Crystal  Space group  System  experiment  Method  Calculated band gap [eV]
BiLi5O  #216  external pressure of 4 GPa  -  r2SCAN+D4  0.89
strontium hydride fluoride  #216  under biaxial strain of -0.75% in the (001) plane  -  HSE06@PBE  5.84
Al2InN4Sc  #25  using the InGaAl2N4 cell parameters  -  SCAN  1.78
gallium sesquiselenide  #169  using the In2Se3 cell parameters  unstrained Ga2Se3 (β, Cc): band gap 1.96 eV (300 K, indirect, electroabsorption)  vdW-DF-cx  1.03
BrIKRb  #123  under biaxial strain of +3.6% in the (001) plane, other dimensions fixed  -  PBE0  5.55
MgO4Zn3  #8  under biaxial strain of +4.5% in the (001) plane  Mg0.25Zn0.75O (alloy, wurtzite, P63mc): band gap 3.8 eV (film, 300 K, optical absorption)  PBE0@PBE  3.38
rock-salt lanthanum mononitride  #225  -  -  SCAN  0.19
C2InV  #156  -2% [0001] uniaxial strain  -  GGA-PBE  0.00